{"compound": "L1₂-ordered AgPt₃", "method": "r2SCAN+SOC", "calculated band gap [eV]": 0.00}
{"compound": "cubic NbTiPb₂O₆", "space_group": "Fm3̄m, cubic", "system": "aluminum incorporated on the lead sublattice, sublattice concentration 1/8", "method": "r2SCAN", "density of states within about 0.4 eV of the Fermi level [states/eV per atom]": 0.206}
{"compound": "rhombohedral Al₉CaSr₂", "space_group": "R3̄m, rhombohedral", "system": "neutral vacant aluminum site (site 3 of 3), supercell size: 48 atoms", "method": "HSE06", "density of states within about 0.4 eV of the Fermi level [states/eV per atom]": 0.343}
{"compound": "SrRh2Ga2", "space_group": "P4/nmm", "system": "(100) surface, 6.5 Å film", "method": "PBEsol", "density of states within about 0.2 eV of the Fermi level [states/eV per atom]": 0.469}
{"compound": "WPt9In2", "space_group": "P4/mmm", "method": "TASK", "density of states within about 0.4 eV of the Fermi level [states/eV per atom]": 0.447}
{"compound": "FeSn2", "space_group": "Fmmm", "method": "AM05", "density of states within about 0.4 eV of the Fermi level [states/eV per atom]": 0.571, "largest spin moment on one atom [μB]": 1.653, "experimental value": "FeSn2 (I4/mcm): ordered moment = 1.7 μB (for Fe, at 5 K)"}
{"compound": "monoclinic SnHgS", "space_group": "P2₁/m, monoclinic", "method": "PBEsol", "lattice constant a [Å]": 6.297, "lattice constant b [Å]": 3.967, "lattice constant c [Å]": 6.832, "density [g/cm³]": 7.474, "mean distance to the nearest neighbour [Å]": 2.741, "β of the conventional cell [°]": 113.8}
{"compound": "orthorhombic CrAsTe", "space_group": "Pca2₁, orthorhombic", "system": "(100) surface, 12.6-Å-thick slab", "method": "r2SCAN", "surface energy [J/m²]": 0.71}
{"compound": "Ta2Te3", "system": "Se substituting for Te (site 1 of 3) in a sheet, 1 in 18", "method": "r2SCAN", "work function [eV]": 4.48}
{"compound": "cubic Pd", "space_group": "Fm3̄m, cubic", "system": "(311) surface, 10.5-Å-thick slab", "method": "r2SCAN+SOC", "remark": "doubtful: it includes the strain energy of another functional's geometry", "surface energy [J/m²]": 1.81, "experimental value": "Pd (fcc, Fm-3m): mean surface energy = 2.1 J/m²"}
{"compound": "monoclinic Ga₅N₂PAs₂", "space_group": "Cm, monoclinic", "system": "neutral vacant gallium site (next to 1 N), relative to the pure elements, supercell of 30 atoms", "method": "SOGGA", "remark": "doubtful: it includes the strain energy of another functional's geometry", "formation energy [eV]": 1.98}
{"compound": "La2FeCoO6", "space_group": "R-3", "system": "(11-20) surface, 10.9 Å film", "method": "HSE12", "calculated band gap [eV]": 3.13}
{"compound": "Hf2Zr3C5", "space_group": "C2/m", "system": "(100) surface, 19.0 Å film", "method": "HISS", "calculated band gap [eV]": 0.00}
{"compound": "theta-Al₂O₃", "system": "arsenic incorporated on the aluminum sublattice (4-fold site), sublattice concentration 1/16", "method": "HSE06", "lattice constant a [Å]": 11.85, "lattice constant b [Å]": 2.911, "lattice constant c [Å]": 5.763, "mean distance from the doped site to its 4 nearest neighbours [Å]": 1.927, "change in volume per atom [%]": 2.426}
{"compound": "tetragonal Ir₃Fe₁₃", "space_group": "P4/mmm, tetragonal", "method": "r2SCAN+rVV10", "density of states within about 0.4 eV of the Fermi level [states/eV per atom]": 0.528, "spin polarisation near the Fermi level [%]": -29.73, "largest spin moment on one atom [μB]": 2.971}
{"compound": "trigonal ZrHfS₃Te", "space_group": "P3̄m1, trigonal", "system": "neutral vacant sulfur site (site 2 of 3), relative to the pure elements, supercell of 36 atoms", "method": "r2SCAN+D3(BJ)", "formation energy [eV]": 4.52}